PBEsol gives the (001) surface of Sr2NbO4 (space group I4/mmm) a work function of 1.90 eV.
HSE06 predicts that chalcopyrite ZnSiP$_{2}$ has a HSE06 maximum zone-center phonon frequency without the non-analytical term correction of 499 cm-1, an IR intensity of the strongest mode (HSE06) of 619 km/mol per formula unit, a volume-normalised total infrared band strength at the HSE06 level of 17.54 km/mol per Å³, a HSE06 IR intensity ratio I$_{max}$/ΣI of 46 % and a HSE06 frequency of the most intense IR mode of 498 cm-1. As measured, ZnSiP2 (I-42d) has a highest zone-centre phonon of 494 cm⁻¹ (optical phonon spectroscopy).